Calculated properties

Compound & Space group & System & expt. & Theory & Remark & Result \\
\hline
Cl2HK & R-3m, no. 166 & - & - & r²SCAN+D3(BJ) & without LO-TO splitting & ω_max(Γ) 842 cm-1 \\
In2S2ScTe2 & Cm, no. 8 & - & - & PET-OMat-S (machine-learned potential) & - & E_f -0.75 eV per atom \\
Bi2CaHfO6 & R3, no. 146 & -1.2% biaxial strain in the (0001) plane & - & r2SCAN & - & lowest zone-centre optic mode frequency (negative when imaginary) 71.62 cm-1 \\
KNa2Au3SbP & R3m & - & - & PET-OMat-S+D3(BJ) (machine-learned potential) & - & incompressibility 35 GPa \\
AlOZr6 & R-3, no. 148 & - & - & HSE06 & - & lowest zone-centre optic mode frequency (negative when imaginary) 76.21 cm-1 \\
La2NiZn & Amm2, no. 38 & - & - & SevenNet-l3i5 (machine-learned potential) & doubtful: it relaxed to a cell whose proportions differ from the given one's by over 8% & lowest zone-centre optic mode frequency (negative when imaginary) 42.54 cm-1 \\
Ba2CdO6W & I4/m, no. 87 & at 6 GPa & - & MS-PBEl & - & cell volume per atom 14.3 Å3/atom \\
GeSi5C2 & Amm2 & at 4.5 GPa & - & HSE06 & - & calculated E_gap 0.00 eV \\
CrFeV2 & Fm-3m, no. 225 & - & - & revTPSS & - & cell volume per atom 11.6 Å3/atom \\
Hf2PdSi2 & Immm, no. 71 & - & - & PET-OMat-S (machine-learned potential) & without LO-TO splitting & ω_max(Γ) 436 cm-1 \\
NbO6PbTa & Cm, no. 8 & - & - & HSE06 & doubtful: it includes the strain energy of another functional's geometry & E_mix (ref. PbNb2O6 and PbTa2O6, both C2/m) -1.420 meV per atom \\
alpha-AuTi & - & +1.6% uniaxial strain along [001] & unstrained AuTi (P4/nmm): a = 3.335, c = 6.028 Å & r2SCAN & - & lattice constant a 3.306 angstrom; c lattice constant 6.185 angstrom; theoretical density 12.03 g/cc; mean nearest-neighbour distance 2.719 angstrom; minimum first-shell distance around Ti 2.719 angstrom; maximum distance from Ti to its first-shell neighbors 3.306 angstrom \\
CdGaInSe2Te2 & C2, no. 5 & -2.4% uniaxial strain along [001] & - & PBEsol & - & E(ε) − E(0) 1.513 meV per atom; uniaxial stress (tension positive) -0.652 GPa \\
Cu2GaBTe4 & I-4 & -1% uniaxial strain along [100] & - & B3PW91 & - & calculated E_gap 1.93 eV \\
β-cristobalite SiO2 & I-42d & +0.8% biaxial strain in the (001) plane & - & non-SCC DFTB (tight binding) & - & E(ε) − E(0) 0.221 meV per atom; direction-averaged in-plane stress σip (positive for tension) 0.314 GPa \\
MgPd9Zn2 & P-3m1, no. 164 & - & - & HSE06 & - & E_f -0.47 eV per atom \\
AlSbV6 & Pm-3, no. 200 & - & - & r2SCAN & - & theoretical density 6.608 g/cc; mean nearest-neighbour distance 2.413 angstrom; lattice constant a 4.851 angstrom; average nearest-neighbor distance at the 12-coordinate Sb site 2.738 angstrom \\
Cd2S3Zn & P-3m1, no. 164 & - & - & r2SCAN & without LO-TO splitting & ω_max(Γ) 290 cm-1 \\
AlAs & - & - & refractive index = 2.95 (at 850 nm) & HSE06+BSE & - & refractive index at 589 nm including excitonic effects 3.431 \\
Cl6CsLi2Rh & R-3, no. 148 & at 6 GPa & - & N12-SX & - & calculated E_gap 3.85 eV \\
BeTe & F-43m & +0.5% uniaxial strain along [001] & - & vdW-DF3-opt2 & - & cell volume per atom 22.2 Å3/atom \\
ordered Zn0.4Cd0.6Se0.2S0.8 & Cm, no. 8 & - & - & PBEsol & without LO-TO splitting & ω_max(Γ) 314 cm-1 \\
Ag2Al2SSe3 & C2 & +3.6% uniaxial strain along [100], other dimensions held & - & PBEsol & doubtful & mean electronic dielectric constant ε∞ 7.091; mean long-wavelength refractive index 2.663 \\
F6RuSb & R-3, no. 148 & - & - & PBEsol & - & lowest zone-centre optic mode frequency (negative when imaginary) 102.0 cm-1 \\